Simulation summary

In experiments on Fe2B (I4/mcm), the ordered moment is 1.9 μB (tetragonal CuAl2-type, for Fe) and the saturation magnetisation is 1.51 T (293 K). At the r²SCAN level, tetragonal diiron boride in I4/mcm shows a largest atomic moment of 2.45 μB, a magnetisation of 1.97 T, a size of the spin polarisation at Fermi level of 58 % and a lead of parallel spins over the best other order of 164 meV per magnetic atom.

According to r²SCAN, LaBeSi in P63/mmc has a largest atomic moment of 0.16 μB, a magnetisation of 0.11 T and a size of the spin polarisation at Fermi level of 30 %.

At the r2SCAN+rVV10 level, PbNbTe2 in P-6m2 (remark: the magnetic order is undecided) shows a largest atomic moment of 0.15 μB, a magnetisation of 0.03 T, a size of the spin polarisation at Fermi level of 35 % and a lead of parallel spins over the best other order of 1 meV per magnetic atom.

According to r²SCAN, U2NiGa6 in Fm-3m has a largest atomic moment of 2.41 μB, a magnetisation of 0.00 T, a size of the spin polarisation at Fermi level of 0.0 % and a lead of parallel spins over the best other order of -73 meV per magnetic atom.

At the r²SCAN level, Li2ReRu2Rh3 in P-6m2 (remark: the magnetic order is undecided) shows a largest atomic moment of 0.34 μB, a magnetisation of 0.05 T, a size of the spin polarisation at Fermi level of 12 % and a lead of parallel spins over the best other order of 0.0 meV per magnetic atom.

According to r2SCAN+rVV10, CsCu3NiTe3 in Pmm2 (remark: the magnetic order is undecided) has a largest atomic moment of 0.29 μB, a magnetisation of 0.02 T, a size of the spin polarisation at Fermi level of 8 % and a lead of parallel spins over the best other order of 0.0 meV per magnetic atom.

At the PBEsol level, LaY4Co4 in P-3m1 (remark: the magnetic order is undecided) shows a largest atomic moment of 0.42 μB, a magnetisation of 0.06 T, a size of the spin polarisation at Fermi level of 44 % and a lead of parallel spins over the best other order of 0.0 meV per magnetic atom.

According to r2SCAN+rVV10, Na2CrSe2 in Ibam has a largest atomic moment of 3.24 μB, a magnetisation of 0.00 T and a lead of parallel spins over the best other order of -98 meV per magnetic atom.

According to r2SCAN+rVV10, Sr2ZnGeN in P2_1/m has a largest atomic moment of 0.05 μB, a magnetisation of 0.02 T and a size of the spin polarisation at Fermi level of 52 %.

At the r2SCAN+U level, Mn2F5 in P-1 shows a largest atomic moment of 4.11 μB, a magnetisation of 0.00 T and a lead of parallel spins over the best other order of -6 meV per magnetic atom.

At the r2SCAN+U level, Sr2BiCoO6 in P-1 shows a largest atomic moment of 2.93 μB, a magnetisation of 0.00 T and a lead of parallel spins over the best other order of -71 meV per magnetic atom.

In experiments on CuFeO2 (delafossite, rhombohedral, R-3m), the saturation moment per atom is 1.25 μB (powder, in a saturating field, 8 K, pulsed-field magnetization). In experiments on CuFeO2 (R-3m), the ordered moment is 4.4 μB (for Fe, by neutron diffraction). According to r2SCAN+U, 2H-CuFeO2 in P63/mmc has a largest atomic moment of 4.00 μB and a magnetisation of 0.00 T.

At the r²SCAN level, Cr3GeC in Cmcm shows a largest atomic moment of 1.99 μB, a magnetisation of 0.00 T, a size of the spin polarisation at Fermi level of 0.0 % and a lead of parallel spins over the best other order of -115 meV per magnetic atom.

According to r²SCAN, BaPtN in Cmcm (remark: the magnetic order is undecided) has a largest atomic moment of 0.12 μB, a magnetisation of 0.04 T, a size of the spin polarisation at Fermi level of 1 % and a lead of parallel spins over the best other order of 2.2 meV per magnetic atom.

According to r²SCAN, V2TcRu in Fm-3m has a largest atomic moment of 0.48 μB, a magnetisation of 0.14 T, a size of the spin polarisation at Fermi level of 61 % and a lead of parallel spins over the best other order of 7 meV per magnetic atom.

According to r²SCAN, ScZr2NbGa2 in P-3m1 has a largest atomic moment of 0.46 μB, a magnetisation of 0.00 T, a size of the spin polarisation at Fermi level of 0.0 % and a lead of parallel spins over the best other order of -28.6 meV per magnetic atom.